stannite copper cadmium tin sulphide [#121] | LDA+U | mean atomic volume 20.2 Å³ per atom
Sn<sub>2</sub>CuAu [#164] | DFT-PBEsol | ΔE<sub>f</sub> -0.16 eV/atom
rubidium auride (RbAu) [#221] | DFT (r2SCAN) | Hill-averaged shear modulus G<sub>H</sub> 9.16 GPa | E<sub>VRH</sub> 23.06 GPa | single-crystal elastic constant C11 25.45 GPa | single-crystal elastic constant C12 11.26 GPa | single-crystal elastic constant C44 10.86 GPa
TlLuSe<sub>2</sub> [#166] | PET-OMat-S (machine-learned potential) | mean atomic volume 28.5 Å³ per atom
CaRb<sub>2</sub>H<sub>4</sub> [#139], (110)-plane biaxial strain: -3%, cell clamped out of plane | mBJ | hole effective mass m<sub>h</sub>* harmonically averaged over directions 2.683 mₑ
Bi5SbSeTe8, sheet | MS2 | E<sub>vac</sub> − E<sub>VBM</sub> 5.30 eV
CsCl-type MnHg [Pm-3m] | DFT-PBE | unit cell dimension a 3.309 Å | crystal density 11.71 g/cm³ | mean nearest-neighbour (NN) spacing 2.866 Å [measured: a = 3.314 Å (CsCl type, powder, 291 K, X-ray diffraction)]
KCO<sub>2</sub> [#55], [010], [001] shear strain component = +1.5% | revPBE (remark: doubtful) | hole effective mass m<sub>h</sub>* harmonically averaged over directions 3.219 mₑ
Pd<sub>2</sub>SrAs<sub>2</sub> [#139] | rev-vdW-DF2 | mean atomic volume 20.4 Å³ per atom
CdHgSSe [R3m], -3% biaxial strain in the (0001) plane | vdW-DF-cx | mean atomic volume 25.9 Å³ per atom
SnBaP<sub>2</sub>O<sub>8</sub> [#12] | DFT (r2SCAN) | calculated direct band gap 4.920 eV [measured: optical gap = 3.65 eV (UV absorption edge, UV-Vis absorption)]
thallium monochloride (TlCl) [#221] | PW91 | mean atomic volume 29.2 Å³ per atom [measured: volume = 29.68 Å³/atom (diffraction)]
GaSc5N6 [P-6m2], +3% uniaxial strain along [0001] | hybrid DFT (HSE06) | calculated bandgap energy 2.09 eV
Zr<sub>2</sub>HfN<sub>3</sub> [#164], +2% isotropic strain within the (0001) plane | vdW-DF | average DOS within approximately ±0.4 eV of the Fermi level 0.331 states/eV per atom
Ti5NbN6 [C2/m] | GFN1-xTB (tight binding) | mean atomic volume 8.6 Å³ per atom
L12 Ni<sub>3</sub>Ge, pressure: 6 GPa | DFT-PBEsol | average Fermi velocity 1.655 10⁵ m/s
bismuth orthophosphate (BiPO<sub>4</sub>) [#63] | HSE06@PBE | calculated bandgap energy 5.16 eV [measured: BiPO4 (P21/c): band gap = 4.49 eV (powder, diffuse reflectance)]
PtZrS<sub>4</sub> [#10], +3% uniaxial deformation along [010] | WC | calculated bandgap energy 0.40 eV
monoclinic FeRuTe2Se2 [P2/m] | PET-OMat-S (machine-learned potential) | ΔE<sub>f</sub> -0.26 eV/atom
tin antimonide (SnSb) [#191] | r2SCAN+rVV10 | mean atomic volume 27.7 Å³ per atom [measured: SnSb (Fm-3m): volume = 28.79 Å³/atom (diffraction)]
BiHgLi<sub>2</sub> [#216] | DFT-PBEsol (remark: without LO-TO splitting) | maximum zone-center phonon frequency (no LO-TO splitting) 234 cm-1
Cu4OS [P-43m] | DFT-PBEsol | mean atomic volume 15.6 Å³ per atom
Li2NbTaO6 [R3], on the lattice of Li2NbBiO6 | DFT-PBE (remark: doubtful) | effective mass of electrons 2.99 mₑ
Ba2TaSnO6 [P4/mmm], +4.5% biaxial strain in the (001) plane | DFT-PBEsol | mean atomic volume 15.0 Å³ per atom